Sr2ZrHfO6 [Amm2] (at 2 GPa) was studied in DFT (PBE) (remark: doubtful), where its direction-averaged hole mass mh (harmonic mean) equals 1.317 m_e. Within DFT (PBE), Cr2W4CN [P-3m1, No. 164] (remark: doubtful) is found to have an average DOS within approximately ±0.2 eV of the Fermi level of 0.696 states/eV per atom. Within DFT (PBE), HfSi7C8 [P3m1, No. 156] (remark: doubtful: it includes the strain energy of another functional's geometry) is found to have an E_form of -0.16 eV/atom. L11 CuPt [R-3m, No. 166] (-1% biaxial strain in the (0001) plane) was studied in DFT (LDA), where its cell volume per atom equals 12.9 Å³/atom. AlN [F-43m, No. 216] (-2% biaxial strain in the (111) plane) was studied in DFT (PBEsol) (remark: without LO-TO splitting), where its maximum zone-center phonon frequency (no LO-TO splitting) equals 687 cm^-1. As measured, AlN (F-43m) has a highest zone-centre phonon of 646 cm⁻¹ (film, infrared spectroscopic ellipsometry). PtSn2S5Se [P3m1, No. 156] (+0.5% uniaxial strain along [0001]) was studied in PET-OMat-S+D3(BJ) (machine-learned potential), where its cell volume per atom equals 21.2 Å³/atom. MoVSSe3 [P3m1, No. 156] was studied in DFT (LDA), where its magnetization M equals 0.08 μ_B/atom. Within DFT (PBEsol), Ni4N [P-43m, No. 215] (+2% biaxial strain in the (001) plane) is found to have a cell volume per atom of 10.3 Å³/atom.